First-principles data

1. ordered Si0.5Ge0.5O2 (space group I41md, #109), under uniaxial strain of +2% in the [001] direction, other dimensions fixed: r²SCAN calculated E_gap 3.62 eV
2. YInAl2N4 (space group C2/m, #12): GW (G₀W₀@PBEsol) calculated E_gap 2.93 eV
3. TiSiC2 (space group P3m1, #156): GW (G₀W₀@PBEsol) calculated E_gap 1.74 eV
4. MgSn4O5 (space group R3m, #160): GGA-PBE calculated E_gap 0.32 eV
5. Cs5Cl4I (space group P4/mmm): PBE0@PBE calculated E_gap 5.79 eV
6. Y3InN4 (space group Cmmm, #65): HSE calculated E_gap 1.93 eV
7. ilmenite-type LN, 4 GPa: GGA-PBEsol calculated E_gap 3.94 eV; vs experiment: LiNbO3 (phase not stated) at ambient pressure: band gap 4.19 eV (6 K, indirect, optical absorption)
8. ordered Si0.375Ge0.625 (space group P-43m, #215): HSE calculated E_gap 1.01 eV
9. zirconium(IV) chloride (space group P2/c, #13), cell parameters taken from SnCl4: PBE0 calculated E_gap 5.57 eV
10. PbZnS2 (space group P-6m2, #187): HSE calculated E_gap 0.75 eV
11. SnSSe, free-standing 2D crystal: HSE calculated E_gap 1.66 eV
12. Hf3Zr2O10 (space group I4/mmm): DFT-LDA calculated E_gap 3.36 eV
13. Au4NBr (space group P-43m, #215): r2SCAN+rVV10 calculated E_gap 1.25 eV
14. SnGe3Si2N8 (space group Pm, #6), strained +1.5% in shear between [001] and [010]: PBE+D3 calculated E_gap 2.00 eV
15. Cd2Sn2S2TeSe (space group Pmm2, #25): HSE calculated E_gap 0.00 eV
16. rhombohedral BiAlO3 (space group R3c, #161), strained +5.4% in shear between [0001] and [1-100]: PBE+SOC calculated E_gap 2.49 eV
17. ordered In0.5Sc0.5N (space group P3m1, #156), 6 GPa: HSE calculated E_gap 2.55 eV
18. ordered Ge0.75Sn0.25 (space group Cmmm, #65): r²SCAN calculated E_gap 0.00 eV
19. TiSnS4 (space group Pc, #7), cell parameters taken from ZrSnS4: HSE calculated E_gap 0.53 eV
20. beta-silicon nitride, +1.6% biaxial strain in (11-20), no Poisson relaxation: HSE06@PBE calculated E_gap 5.52 eV; vs experiment: unstrained Si3N4 (amorphous): band gap 5.0 eV (298 K)
21. GeSi3O8 (space group C2), +1.2% uniaxial strain along [010]: PBE+D3(BJ) calculated E_gap 4.84 eV
22. silicon dioxide (space group C2/c, #15), uniaxial [100] strain of -1.5%: HSE06@PBE calculated E_gap 7.67 eV; vs experiment: unstrained SiO2 (hexagonal, P3121): band gap 8.9 eV (direct)
23. Al2BN3, free-standing 2D crystal, isotropic in-plane strain of -2%: HSE06@PBE calculated E_gap 4.47 eV
24. Ruddlesden-Popper Sr2TiO4 (space group I4/mmm), at 8 GPa: WC calculated E_gap 2.03 eV; vs experiment: Sr2TiO4 (I4/mmm) at ambient pressure: band gap 3.25 eV (powder, photoelectrochemical photocurrent spectrum)